Simulation summary

In3B5N8 [C2] was studied in HSE06@PBE, where its calculated electronic band gap equals 3.24 eV.
Within MACE-MPA-0 (machine-learned potential), CoVO4 [Cmmm] is found to have a lowest q = 0 optical phonon frequency ν_opt (minus sign if imaginary) of -203.4 1/cm.
In experiments on SbIn (F-43m), the volume is 33.98 Å³/atom (diffraction). SbIn [C2/m] was studied in DFT (PBEsol), where its mean atomic volume equals 26.3 Å³/atom.
WMoO6 [P21/m] was studied in DFT (PBE), where its calculated electronic band gap equals 1.05 eV.